First-principles data

Within PET-MAD-S 1.6 (machine-learned potential), BSc<sub>3</sub>N<sub>4</sub> in Imm2, No. 44 is found to have a formation energy of -1.46 eV/atom.

Sr<sub>3</sub>Bi<sub>2</sub>S<sub>4</sub>Te<sub>2</sub> in R-3m, No. 166 was studied in HSE06+D3(BJ), where its volume equals 27.8 Å³/atom.

ordered MgS<sub>0.5</sub>Se<sub>0.25</sub>Te<sub>0.25</sub> in I-42m, No. 121 was studied in PET-MAD-S 1.6 (machine-learned potential), where its bulk modulus equals 49 GPa.

Within DFT-HSE06, CuAu2AgIn2 in R3m is found to have a computed band gap of 0.00 eV.

IrNi<sub>5</sub> in Cmmm, No. 65 was studied in DFT-PBEsol, where its lattice constant a equals 3.545 Å, its lattice constant b equals 10.55 Å, its lattice constant c equals 3.551 Å, its density equals 12.14 g/cm³ and its mean distance to the nearest neighbour equals 2.478 Å.

C<sub>26</sub>H<sub>12</sub>Br<sub>4</sub>FeO<sub>2</sub>S<sub>12</sub> in C2/c, No. 15 (+2% equibiaxial strain in (001)) was studied in r²SCAN+D3(BJ), where its volume equals 15.2 Å³/atom. In the lab, unstrained C26H12Br4FeO2S12 (C2/c) shows a volume of 15.47 Å³/atom (296 K, diffraction).

VMnFeGa in P4<sub>2</sub>22, No. 93 was studied in SevenNet-0 (machine-learned potential), where its transverse speed of sound in a polycrystal equals 2.346 km/s and its elastic Debye temperature equals 345.6 K.

Within MACE-MPA-0 (machine-learned potential), HoSb<sub>2</sub>O<sub>4</sub>I in P4/mmm, No. 123 is found to have a volume of 17.4 Å³/atom.

A sheet of Ge2S3Te was studied in SCAN+rVV10, where its density of states within about 0.2 eV of the Fermi level equals 0.216 states/eV per atom.

Within DFT-PBEsol, Lu<sub>6</sub>TaO<sub>12</sub> in R-3, No. 148 (keeping the Y<sub>6</sub>TaO<sub>12</sub> lattice) is found to have a computed band gap of 0.00 eV.

Within DFT-PBEsol, WN in P6<sub>3</sub>mc, No. 186 (initially wurtzite) is found to have a density of states within about 0.2 eV of the Fermi level of 0.689 states/eV per atom, a mean Fermi velocity of 3.961 10⁵ m/s and an energy relative to the P63mc structure of 176.3 meV/atom.

Within PBEsol+DMFT, Pd3Si4 in C2/m (+1% biaxial strain in the (100) plane) is found to have a computed band gap of 0.00 eV.